## tetragonal manganese(IV) oxide (MnO$_2$) in P4$_2$nm, phosphorus incorporated on the oxygen sublattice, 1 in 24
DFT-PBE results
unit-cell parameter a: 4.545 Å
lattice parameter c: 2.908 Å
average bond length at the dopant site (3 nearest neighbors): 1.640 Å
volumetric strain based on volume per atom: 6.649 %

## cubic perovskite lead titanium oxide
DFT-PBEsol results
unit-cell parameter a: 3.921 Å
crystal density: 8.345 g/cm3
average distance from each atom to its closest neighbor: 2.123 Å
average bond length from Pb to its 12 closest atoms: 2.773 Å
observed: a = 3.96 Å (cubic perovskite); PbTiO3 (perovskite, P4mm): density 8.014 g/cm³ (from unit-cell volume)

## rhombohedral TlSbPBr in R3m
DFT-PBEsol results
unit-cell parameter a: 3.972 Å
lattice parameter c: 24.10 Å
crystal density: 6.610 g/cm3
average distance from each atom to its closest neighbor: 2.876 Å
shortest interatomic distance: 2.662 Å

## trigonal Al$_2$Ga$_2$N$_3$As in P3m1, iron incorporated on the gallium sublattice (4-fold site), 1 in 8
DFT-PBE results
unit-cell parameter a: 3.337 Å
lattice parameter c: 11.34 Å
average bond length at the dopant site (4 nearest neighbors): 2.072 Å
volumetric strain based on volume per atom: -0.938 %

## In2AsSb in P-4m2
DFT-PBEsol results
unit-cell parameter a: 4.453 Å
lattice parameter c: 6.316 Å
crystal density: 5.654 g/cm3
average distance from each atom to its closest neighbor: 2.700 Å
average bond length from In to its 4 closest atoms: 2.731 Å

## rhombohedral SnIn$_3$Au$_2$ in R3m
DFT-PBEsol results
unit-cell parameter a: 4.639 Å
lattice parameter c: 22.85 Å

## diamond-cubic Ge in Fd-3m
DFT-PBE results
unit-cell parameter a: 5.768 Å
crystal density: 5.028 g/cm3
average distance from each atom to its closest neighbor: 2.498 Å
average bond length from Ge to its 4 closest atoms: 2.498 Å
observed: a = 5.65 Å (experimental reference value), density 5.323 g/cm³ (at STP)

## orthorhombic Ca$_4$P$_2$O in Fmmm, nitrogen incorporated on the oxygen sublattice, under +1.5% of biaxial strain in the (110) plane (on the ordered crystal's own axes), 1 in 5
DFT (LDA) results
unit-cell parameter a: 6.194 Å
b-axis lattice constant: 6.330 Å
lattice parameter c: 14.95 Å
average bond length at the dopant site (4 nearest neighbors): 2.221 Å
volumetric strain based on volume per atom: 0.543 %

## Li2RuSb2 in Cmcm
DFT-PBEsol results
unit-cell parameter a: 6.052 Å
b-axis lattice constant: 13.89 Å
lattice parameter c: 4.981 Å
crystal density: 5.687 g/cm3
average distance from each atom to its closest neighbor: 2.737 Å
shortest interatomic distance: 2.491 Å

## hexagonal Bi$_2$Tl in P6/mmm, cadmium incorporated on the thallium sublattice, 1 in 12
DFT-PBE results
unit-cell parameter a: 5.724 Å
lattice parameter c: 3.409 Å
average bond length at the dopant site (14 nearest neighbors): 3.647 Å
volumetric strain based on volume per atom: -0.743 %

## trigonal ordered LiCl$_{0.5}$Br$_{0.5}$ in P3m1
DFT-PBEsol results
unit-cell parameter a: 4.008 Å
lattice parameter c: 6.403 Å
crystal density: 2.409 g/cm3
average distance from each atom to its closest neighbor: 2.390 Å
shortest interatomic distance: 2.342 Å

## tetragonal ZrTiCN in P4mm, vanadium incorporated on the zirconium sublattice (next to 5 C and 1 N), 12.5% V
DFT (r2SCAN) results
unit-cell parameter a: 3.149 Å
lattice parameter c: 8.942 Å
average bond length at the dopant site (6 nearest neighbors): 2.210 Å
volumetric strain based on volume per atom: -2.307 %

## rhombohedral Al$_2$InScO$_6$ in R3, zinc incorporated on the aluminum sublattice (site 1 of 2), 1 in 8
DFT-PBEsol results
unit-cell parameter a: 5.132 Å
lattice parameter c: 13.39 Å
average bond length at the dopant site (6 nearest neighbors): 2.061 Å
volumetric strain based on volume per atom: 1.933 %

## hexagonal trivanadium tetrasulfide (V$_3$S$_4$) in P6$_3$/m
DFT (r2SCAN) results
unit-cell parameter a: 9.075 Å
lattice parameter c: 3.244 Å
observed: a = 9.104, c = 3.297 Å (170 K, diffraction)

## Mg3Zn5O8 in P3m1, Y substituting for Mg (site 1 of 3), 1 in 9
DFT-PBEsol results
unit-cell parameter a: 3.306 Å
lattice parameter c: 20.47 Å
average bond length at the dopant site (4 nearest neighbors): 2.148 Å
volumetric strain based on volume per atom: 2.112 %

## rhombohedral WTi$_7$C$_4$ in R3m, chlorine incorporated on the carbon sublattice (next to 6 Ti), 1 in 8
DFT-PBEsol results
unit-cell parameter a: 6.039 Å
lattice parameter c: 14.83 Å
average bond length at the dopant site (6 nearest neighbors): 2.274 Å
volumetric strain based on volume per atom: 2.189 %